First-principles data

PBEsol ΔSCF, scaled to measurement run on Ba4SrH4(CN2)3 (R-3m) finished: estimated energy of the first Ce³⁺ 4f–5d absorption band = 3.11 eV
r²SCAN run on Sr5Rh16O32 (P1) finished: density = 6.99 g/cm³, formation energy ΔEcp relative to the most competing phases = 22 meV/atom, cohesive energy = 4.91 eV per atom, density of states at the Fermi level = 0.32 per eV per atom
r²SCAN run on Nb3Ir3Pt2 (P4_2/n) finished: atomic volume = 15.5 Å³ per atom
r²SCAN+D4 run on GeSeS (P21/c) finished: formation energy from the elements = -0.35 eV per atom
r²SCAN+rVV10 run on EuInCl3 (Cmcm) (remark: the magnetic order is undecided) finished: magnetic moment per atom = 1.40 μB/atom
r²SCAN+rVV10 run on K3Zn2TaTe6 (I4/mcm) finished: atomic volume = 31.9 Å³ per atom
r²SCAN run on Cs2LaPd5As2 (I4/mmm) finished: formation energy from the elements = -0.68 eV per atom
r²SCAN+rVV10 run on Zn3Sb2As2O6F6 (Fmm2) finished: atomic volume = 13.7 Å³ per atom
HSE06 run on AcWN3 (Pca21) finished: calculated minimum direct energy gap = 1.28 eV, calculated electronic band gap Eg with SOC included = 1.29 eV, density = 11.21 g/cm³, formation energy ΔEcp relative to the most competing phases = -49 meV/atom
r²SCAN run on Ti9Ta7N24(0001) (R-3) finished: surface energy γ = 1.28 J m-2
HSE06 run on CsAlAs2S5 (P1) finished: calculated minimum direct energy gap = 3.22 eV, calculated electronic band gap Eg with SOC included = 2.81 eV
HSE06 run on Tl2GeO3 (P6_3/m) finished: calculated minimum direct energy gap = 3.40 eV
r²SCAN run on K2MgSiTe2S2 (P-42_1m) finished: G-modulus = 10 GPa, modulus of elasticity = 25 GPa
r²SCAN+rVV10 run on Cs2ZnTe2 (Ibam), (010) surface finished: E_vac − E_VBM = 3.51 eV
r²SCAN+rVV10 run on CsMgAlS3 (C222_1) finished: density = 2.78 g/cm³, formation energy ΔEcp relative to the most competing phases = 148 meV/atom, cohesive energy = 4.05 eV per atom
r²SCANh run on Ca23InPaW7O48 (P1) finished: density = 5.32 g/cm³, formation energy ΔEcp relative to the most competing phases = 30 meV/atom